Simulation summary

LuAl3O6 (R3, #146) by GGA-PBE → θD from the mean sound velocity 635.4 K
Li4NaF5 (R-3m, #166) by PET-MAD-S 1.6 (machine-learned potential) → ΔEf -3.12 eV atom⁻¹
zinc-blende GaAs (F-43m), -1.2% biaxial strain in the (110) plane by PET-MAD-S 1.6 (machine-learned potential) → atomic volume 22.4 Å³ per atom; vs experiment: unstrained GaAs (F-43m): volume = 22.59 Å³/atom (diffraction)
In2Ga2PSb3 (Amm2, #38), +1.6% (001) biaxial strain by PET-OMat-S (machine-learned potential) → elastic strain energy 3.080 meV/atom, average in-plane stress (tensile positive) 0.995 GPa
GeTi2O6 (C2, #5) by RPBE → directional harmonic mean hole mass ⟨1/mh*⟩⁻¹ 2.671 m0
CaPbSn2O6 (Amm2, #38), at 4 GPa by GGA-PBE → electron band mass 0.52 m0
NiB (nickel monoboride) (P63/mmc, #194), +3% (0001) biaxial strain by WC → calculated bandgap energy 0.00 eV; vs experiment: unstrained NiB (Cmcm): band gap = 0 eV (metallic, no gap)
Ga2Al2P3As (Amm2, #38) by GGA-PBE → lowest zone-center optical phonon frequency (negative if imaginary) 78.54 cm⁻¹, average high-frequency dielectric constant 9.870, zero-frequency electronic refractive index (directional average) 3.142
LaPd2P2 (I4/mmm, #139), +2.4% (001) biaxial strain by r²SCAN → DOS within ~0.2 eV of EF 0.303 states/eV per atom, elastic strain energy 9.963 meV/atom, average in-plane stress (tensile positive) 3.695 GPa
InGaS2, freestanding sheet by GGA-PBEsol → electron band mass 0.21 m0
BaY2FeO5 (P4/mbm, #127) by PBE+U → net magnetic moment μ 0.44 μB/atom
BaSrZr2O6 (Amm2, #38), uniaxial [010] strain of -1.5% by rigid-ion Morse (force field) (remark: doubtful) → atomic volume 14.5 Å³ per atom
Pb2ZrTiO6 (Pmm2), -2.25% biaxial strain in the (001) plane, other dimensions held by SCAN (remark: doubtful) → directional harmonic mean hole mass ⟨1/mh*⟩⁻¹ 0.482 m0
Hg2ClBr3, freestanding sheet by r²SCAN → electron affinity 4.34 eV
rutile vanadium dioxide (P42/mnm, #136) by TPSS → DOS within ~0.2 eV of EF 0.491 states/eV per atom, electron spin polarization in an energy window around EF 99.60 %, largest local magnetic moment (spin contribution) 1.048 Bohr magnetons
Ba3FeV2O9 (P63/mmc, #194) by r²SCAN → calculated band gap on the k-point mesh, which may exceed the true gap (0 if below 0.1 eV) 0.00 eV
MgGeO2 (Cmc21) by PBE0@PBE → calculated bandgap energy 3.40 eV
Janus SnSSe by DFT-LDA → c33 32.92 GPa, c44 12.44 GPa
TiNbSiGe (Pmmm, #47), uniaxial [001] strain of +2% by GGA-PBEsol → longest Ge–neighbour distance in the first coordination sphere 3.026 Å, average Poisson strain -0.753 %
berthierite (FeSb2S4) (Pnma), -2.4% uniaxial strain along [100], other dimensions held by GGA-PBEsol (remark: doubtful) → elastic strain energy 3.337 meV/atom, uniaxial stress (+ tensile, − compressive) -2.448 GPa
FeB-type titanium monosilicide by GGA-PBEsol (remark: without LO-TO splitting) → highest Γ-point phonon frequency 465 cm⁻¹
RuCuAl2 (P4/mmm), -3% biaxial strain in the (100) plane by GGA-PBE → lowest zone-center optical phonon frequency (negative if imaginary) 144.6 cm⁻¹
Ag2In (P63/mmc, #194), at 6 GPa by AM05 → DOS within ~0.2 eV of EF 0.208 states/eV per atom
Ge3N4 (I-43d), at 15 GPa by GGA-PBEsol → atomic volume 10.5 Å³ per atom